{"formula": "Heusler MnCo2Sn", "case": "+1% equibiaxial strain in (111)", "expt.": "unstrained MnCo2Sn (Fm-3m): volume = 13.57 Å³/atom (diffraction)", "xc": "PBEsol", "volume [Å³/atom]": 13}
{"formula": "VSn4Se10", "sg": "No. 164", "xc": "r2SCAN+D3(BJ)", "volume [Å³/atom]": 25}
{"formula": "ErRhIn5", "sg": "P4/mmm", "xc": "r2SCAN", "volume [Å³/atom]": 23}
{"formula": "MnRhCoAl", "sg": "F-43m", "xc": "SevenNet-0 (machine-learned potential)", "volume [Å³/atom]": 13}
{"formula": "C2N2Se", "sg": "Cmce", "case": "at 4 GPa", "xc": "r2SCAN+D3(BJ)", "lattice constant a [Å]": 8.810, "lattice constant b [Å]": 6.742, "lattice constant c [Å]": 11.14, "density [g/cm³]": 2.630, "mean distance to the nearest neighbour [Å]": 1.290, "shortest distance from Se to its first shell of neighbours [Å]": 1.845}
{"formula": "Cs2SnBrCl3I2", "sg": "No. 39", "xc": "HSE06", "energy relative to the Fmm2 order [meV/atom]": 2.428}
{"formula": "B2 IrAl", "case": "under biaxial strain of +1.5% in the (111) plane, other dimensions fixed", "xc": "PBEsol", "remark": "doubtful", "mean Fermi velocity [10⁵ m/s]": 3.758}
{"formula": "Sn2Hg2SeTe3", "sg": "No. 139", "xc": "r2SCAN", "volume [Å³/atom]": 29}
{"formula": "β-Li3TaO4", "case": "at p = 2.5 GPa", "xc": "r2SCAN", "remark": "doubtful", "hole mass (harmonic mean over directions) [m_e]": 1.824}
{"formula": "Hf4Zn2In5", "sg": "No. 10", "xc": "r2SCAN", "formation energy [eV/atom]": -0.3}
{"formula": "NbMoCo6", "sg": "No. 187", "xc": "MACE-MPA-0 (machine-learned potential)", "bulk modulus [GPa]": 233}
{"formula": "Cu3Te6BrCl2", "sg": "No. 1", "case": "using the Au3Te6BrCl2 cell parameters", "xc": "LDA", "density of states within about 0.4 eV of the Fermi level [states/eV per atom]": 0.288}
{"formula": "MoWIr4In2", "sg": "No. 123", "xc": "r2SCAN", "density of states within about 0.2 eV of the Fermi level [states/eV per atom]": 0.468}
{"formula": "Si5P", "case": "sheet, using the As5P cell parameters", "xc": "r2SCAN", "remark": "doubtful: it relaxed to a cell whose proportions differ from the given one's by over 8%", "work function [eV]": 4.6}
{"formula": "Cs2CeBr6", "sg": "No. 164", "xc": "r2SCAN", "elastic constant C33 [GPa]": 20.12, "elastic constant C44 [GPa]": 3.90, "Poisson's ratio (Hill average)": 0.299}
{"formula": "Zn2P2O7", "sg": "No. 14", "xc": "PBEsol+U", "hole mass (harmonic mean over directions) [m_e]": 1.549}
{"formula": "Ni3In2Sn3", "sg": "R-3m", "xc": "HSE06", "remark": "without LO-TO splitting", "highest zone-center phonon frequency [cm-1]": 268}
{"formula": "Nb2Re2S5Te3", "sg": "P3m1", "case": "-1% biaxial strain in the (0001) plane", "xc": "r2SCAN+rVV10", "density of states within about 0.4 eV of the Fermi level [states/eV per atom]": 0.720}
{"formula": "V9Re4", "sg": "No. 166", "xc": "PBEsol", "lowest optical phonon at the zone centre (negative if imaginary) [cm⁻¹]": 71.76}
{"formula": "CsRbSn2O3", "sg": "R-3m", "xc": "PBEsol", "remark": "without LO-TO splitting", "highest zone-center phonon frequency [cm-1]": 672}
{"formula": "AlGaP2Te4Se4", "sg": "No. 1", "case": "-0.5% [100] uniaxial strain", "xc": "HSE06", "remark": "doubtful", "hole mass (harmonic mean over directions) [m_e]": 0.486}
{"formula": "Ga2SeS", "sg": "No. 160", "case": "R3m chemical order, 33% hetero-pairs", "xc": "rev-vdW-DF2", "volume [Å³/atom]": 23}
{"formula": "C4H8N2O2Se", "sg": "No. 2", "xc": "rVV10", "remark": "doubtful", "mean electron effective mass [m_e]": 3.45}
{"formula": "Pb2Bi2S3Po2", "sg": "No. 164", "xc": "LDA", "formation energy [eV/atom]": -0.4}
{"formula": "CsCrTe2", "sg": "R3m", "xc": "PBEsol", "remark": "without LO-TO splitting", "highest zone-center phonon frequency [cm-1]": 217}
{"formula": "C6H12N2PdS4", "sg": "No. 2", "case": "under biaxial strain of -3% in the (100) plane, other dimensions fixed", "xc": "r2SCAN+rVV10", "hole mass (harmonic mean over directions) [m_e]": 2.245, "energy relative to the unstrained cell [meV/atom]": 2.942, "mean in-plane stress, positive in tension [GPa]": -1.645}
{"formula": "GeTiSe3", "sg": "No. 148", "xc": "r2SCAN+D3(BJ)", "density of states within about 0.2 eV of the Fermi level [states/eV per atom]": 0.556, "spin polarisation near the Fermi level [%]": 68.92}
{"formula": "NaPb2F5", "sg": "I4/mmm", "xc": "r2SCAN+rVV10", "formation energy [eV/atom]": -2.6}
{"formula": "SrMgBi4O8", "sg": "No. 8", "xc": "LDA", "remark": "doubtful: it includes the strain energy of another functional's geometry", "formation energy [eV/atom]": -1.8}
{"formula": "Mg2Rh3Pt", "sg": "No. 166", "case": "at p = 2.5 GPa", "xc": "TPSS", "density of states within about 0.2 eV of the Fermi level [states/eV per atom]": 0.622}
{"formula": "AsO2", "sg": "Pmna", "case": "at 4.5 GPa", "xc": "r2SCAN-L", "density of states within about 0.4 eV of the Fermi level [states/eV per atom]": 0.020}
{"formula": "NbV5", "sg": "P-3m1", "xc": "MACE-MPA-0 (machine-learned potential)", "remark": "without LO-TO splitting", "highest zone-center phonon frequency [cm-1]": 263}